Computed values

DFT (LDA) gives the ruthenium boride Ru2B3 (space group P63/mmc) a theoretical energy gap of 0.00 eV.
As measured, TaO2 (P42/mnm) has a band gap of 0.3 eV (film, spectroscopic ellipsometry). DFT-r2SCAN gives rutile-type tantalum dioxide a theoretical energy gap of 0.00 eV.
DFT-HSE06 predicts that Cu3InO6 (space group Cmmm) (remark: doubtful) has a theoretical energy gap of 0.87 eV.
rVV10 predicts that Sc4Te3Se (space group Cmmm) (+2.4% uniaxial strain along [100]) has a theoretical energy gap of 0.00 eV.
DD-r2SCANH gives CH3N3O2S (space group P-1) a theoretical energy gap of 8.18 eV.
DFT (LDA) predicts that NbLi3S3Se (space group R3m) has a theoretical energy gap of 2.61 eV.
HSE12s gives Ti2NbAl intermetallic (space group P4/mmm) a theoretical energy gap of 0.00 eV.
HSE06+D3 gives CH4N2Se (space group Pmc21) (+5.4% shear strain between [100] and [001]) a theoretical energy gap of 4.04 eV.
LDA (VWN) gives AlGaPAs (space group P3m1) a theoretical energy gap of 0.97 eV.
PBEsol+DMFT predicts that Cr4Al11 intermetallic (space group P-1) (+1.2% uniaxial strain along [100]) has a theoretical energy gap of 0.00 eV.
DFT-r2SCAN gives Na6CrS4 (space group P63mc) (remark: doubtful: the gap is so narrow that the bands may be crossed or inverted) a theoretical energy gap of 0.09 eV.
MS1 gives AlB2 (space group P6/mmm) a theoretical energy gap of 0.00 eV.
GW (G0W0@r2SCAN) gives Al2MnGeO6 (space group R3) (on the lattice of MnAl2SnO6) a theoretical energy gap of 4.11 eV.
DFT-HSE06 gives Al2In2N3Sb (space group R3m) a theoretical energy gap of 0.00 eV.
B1WC gives the barium bismuth copper selenide BaBiCuSe3 (space group Cmcm) (on the lattice of BaBiCuTe3) a theoretical energy gap of 1.47 eV.
revM11 predicts that the rubidium calcium zinc sulfide Rb2CaZn2S4 (space group C2/m) has a theoretical energy gap of 8.36 eV.
DFT-HSE06 predicts that TiSiGe (space group Amm2) (-0.75% biaxial strain in the (010) plane) has a theoretical energy gap of 0.00 eV.
optB88-vdW predicts that RuCu3Al4 intermetallic (space group P4/mmm) has a theoretical energy gap of 0.00 eV.
DFT (LDA) predicts that the hafnium titanium niobium nitride Hf4TiNbN6 (space group P3m1) (+5.4% shear strain between [0001] and [1-100]) has a theoretical energy gap of 0.00 eV.
Experimentally, unstrained Li2MnSnSe4 (orthorhombic) has a band gap of 2.03 eV. DFT-HSE06 gives the lithium manganese tin selenide Li2MnSnSe4 (space group I-4) (+1.5% biaxial strain in the (110) plane) a theoretical energy gap of 2.48 eV.
DFT (LDA) gives Sc2W2BC2 (space group P1) a theoretical energy gap of 0.00 eV.
GW (G0W0@r2SCAN) gives the cesium rubidium mercury telluride CsRbHgTe (space group F-43m) a theoretical energy gap of 2.97 eV.
DFT-HSE06 gives Cs2Cu2HfTe4 (space group C222) a theoretical energy gap of 1.77 eV.
DFT-HSE06 gives CuSn intermetallic (space group I4/mmm) a theoretical energy gap of 0.00 eV.
DFT-r2SCAN predicts that Co5Ru4Ni (space group P3m1) has a theoretical energy gap of 0.00 eV.
DFT-HSE06 gives the silver copper aluminum telluride AgCuAl2Te4 (space group I-4) a theoretical energy gap of 2.08 eV.
DFT-r2SCAN gives VSrSbO6 (space group P-1) (P-1 order with 67% unlike pairs) a theoretical energy gap of 2.07 eV.
PBEsol+DMFT gives InTi4N2S (space group P-6m2) (-1.2% biaxial strain in the (11-20) plane) a theoretical energy gap of 0.00 eV.
DFT-r2SCAN gives Sc4Li3Zn intermetallic (space group P4/mmm) (on the lattice of Sc4Pd3Zn) a theoretical energy gap of 0.00 eV.
In the lab, CdCu2SiS4 (orthorhombic, Pmn21) shows a band gap of 2.45 eV. M11 gives CdCu2SiS4 (space group C2) a theoretical energy gap of 7.44 eV.
HSEsol gives the barium lithium arsenide BaLi4As2 (space group R-3m) a theoretical energy gap of 1.19 eV.
WC predicts that L1₂-ordered AgPt3 (+1% uniaxial strain along [110], other dimensions held) has a theoretical energy gap of 0.00 eV.